When unstrained MoB (β, Cmcm) is measured, the band gap is 0 eV (metallic, no gap). According to HSE06, beta-molybdenum monoboride (Cmcm) (+1.6% (001) biaxial strain) has a theoretical VBM–CBM gap of 0.00 eV.
At the B1WC level, cubic Be₄TeO₇ (F-43m) shows a theoretical VBM–CBM gap of 3.22 eV.
At the PET-OMat-S (machine-learned potential) level, CuNiGe3O8 (Cm) shows an isotropic shear modulus μ (Hill approximation) of 67.38 GPa, a Hill-averaged Young's modulus of 173.9 GPa, a highest Γ-point phonon frequency of the simulation cell of 698.8 cm^-1, a mixing energy relative to Ni₂Ge₃O₈ and Cu₂Ge₃O₈ in the C2/m structure of 1.914 meV per atom, a ν (Hill average) of 0.290 and an aggregate compressional wave velocity VP of 6.392 km/s.
According to PET-OMat-S (machine-learned potential), orthorhombic TaZr₃CN₃ (Pmm2) has a heat of formation of -1.46 eV/atom.
At the r²SCAN level, triclinic ordered LiTa₀.₅Nb₀.₅O₃ (P1) shows an ε(0) of 14.3.
According to r²SCAN, Si6CSn2Ge3 (C2) (+1.6% biaxial strain in the (001) plane) has a lowest ω_opt(Γ) (< 0 if imaginary) of 82.19 cm^-1.
According to PBEsol, Sr2Au2NiO2Se2 (I4/mmm) has a magnetization M of 0.04 μB per atom.
According to PBEsol, tetragonal CdZn₂STe₂ (I-4m2) (uniaxially strained by +3% along [001]) has a theoretical direct band gap of 0.645 eV.
At the optB88-vdW level, tetragonal ZrTiGe (I4/mmm) shows an average volume per atom of 18.2 Å³/atom.
At the PET-OMAD-S (machine-learned potential) level, BaSnZnSb2 (Cmc21) shows a lowest ω_opt(Γ) (< 0 if imaginary) of 42.43 cm^-1.
Experiment gives HgTe (F-43m) a thermal conductivity of 2 W/(m K) (sphalerite, 300 K). At the r²SCAN level, coloradoite (mercury telluride) (remark: doubtful: the differences between the cells may be largely numerical noise or rounding) shows a κl,avg (300 K) of 1.409 W/(m K) and a lattice thermal conductivity (κxx + κyy + κzz)/3 at 300 K with one isotope per element of 1.412 W/(m K).
Experimentally, KNbO3 (P4mm) has a volume of 12.98 Å³/atom (diffraction). According to PET-OMat-S (machine-learned potential), rhombohedral perovskite potassium niobate has an average volume per atom of 13.7 Å³/atom.
According to r²SCAN, Mg2CdZnO4 (R-3m) (remark: doubtful) has a directional harmonic mean hole mass ⟨1/mh*⟩⁻¹ of 1.133 m₀.
According to HSE06, cubic La₆Al₂NO (Fm-3m) has a theoretical VBM–CBM gap of 0.00 eV.
At the HSE06 level, Y10BC (C2/m) (remark: doubtful: the cell and its end members may not have kept one structure) shows a mixing energy relative to Y₅C and Y₅B in the R-3m structure of -0.144 meV per atom.
At the PET-OMat-S+D3(BJ) (machine-learned potential) level, monoclinic ordered Na₀.₂₅Li₀.₇₅CuS (C2/m) (remark: doubtful: it relaxed to a cell whose proportions differ from the given one's by over 8%) shows a heat of formation of -0.78 eV/atom.